Simulation summary

When WRuCu₂ intermetallic (space group Amm2, #38) is calculated with DFT-PBEsol, the B0 is 249 GPa.

We ran DFT-HSE06 on LaTi₂Ni intermetallic (space group P4/mmm, #123) and found that its theoretical band gap is 0.00 eV.

When Cd₃Hg₃Se₂Te₄ (space group Cm, #8) (uniaxial strain ∥ [010]: -1.2%) is calculated with DFT-r2SCAN, the a is 16.87 Å, the b is 4.493 Å, the unit cell dimension c is 10.86 Å, the mass density is 6.730 g/cm3, the average nearest-neighbor distance ⟨dNN⟩ is 2.737 Å and the distance from selenium to the closest atom in its first coordination shell is 2.663 Å.

When PdNi2Ga (space group P4/mmm) (+1.6% biaxial strain in the (110) plane) is calculated with DFT-r2SCAN, the relative change in the (110) interplanar spacing is -1.168 %.

When Hf3ZrO8 (space group P-4m2) (-0.75% biaxial strain in the (100) plane) is calculated with PBE0-1/3, the theoretical Eg (direct) is 7.578 eV.

When the barium tin fluoride BaSnF₆ (space group R3̄m, #166) (at the lattice parameters of BaIrF₆) is calculated with DFT-r2SCAN, the lowest optical phonon frequency at Γ (imaginary shown as negative) is -64.57 cm⁻¹.

We ran TPSS on SnSi7 (space group P-4m2) (+0.5% biaxial strain in the (001) plane) and found that its E(ε) − E(0) is 0.470 meV atom⁻¹ and its mean in-plane stress σ∥ (positive = tensile) is 0.742 GPa.

As measured, Ta2Al (P42/mnm) has a formation enthalpy of -34.2 kJ/mol (298 K, Knudsen effusion mass spectrometry). We ran MACE-MPA-0 (machine-learned potential) on Ta2Al (space group I4/mmm) and found that its ΔHf is -0.14 eV/atom.

We ran DFT-r2SCAN on CaCu₂SiS₄ (space group I4̄2m, #121) and found that its static k value is 9.9.

We ran PET-OMAD-S (machine-learned potential) on SrCuGa intermetallic (space group P6₃/mmc, #194) (remark: without LO-TO splitting) and found that its highest optical phonon frequency at Γ is 191 cm⁻¹.

We ran DFT-r2SCAN on ZnTeO₄ (space group P2/c, #13) (remark: without LO-TO splitting) and found that its highest optical phonon frequency at Γ is 787 cm⁻¹.

When cubic double perovskite Sr₂AlTaO₆ (under 2 GPa pressure) is calculated with DFT-HSE06, the theoretical band gap is 5.23 eV.

In the lab, Zn5CdSe6 (alloy, F-43m) shows a band gap of 2.43 eV (295 K, free-exciton photoluminescence). When Zn5CdSe6 (space group P31m) is calculated with DD-r²SCANH, the theoretical band gap is 2.68 eV.

When the cadmium tantalum boride CdTa₃B₈ (space group P6/mmm, #191) is calculated with r²SCAN+SOC, the near-Fermi-level density of states (DOS, window half-width ≈ 0.4 eV) is 0.240 states/eV per atom.

When AgGaGeO₄ (space group I4̄, #82) is calculated with DFT-r2SCAN (remark: doubtful), the hole effective mass mh* harmonically averaged over directions is 3.270 m0.

When the gadolinium scandium oxide Gd₃ScO (space group Pm3̄m, #221) ((001) plane strained biaxially by +1.2%) is calculated with rMS-RPBEl (remark: not the ground state), the near-Fermi-level density of states (DOS, window half-width ≈ 0.2 eV) is 0.938 states/eV per atom, the spin polarization near the Fermi level is -23.85 % and the highest spin moment of any atom is 6.986 Bohr magnetons.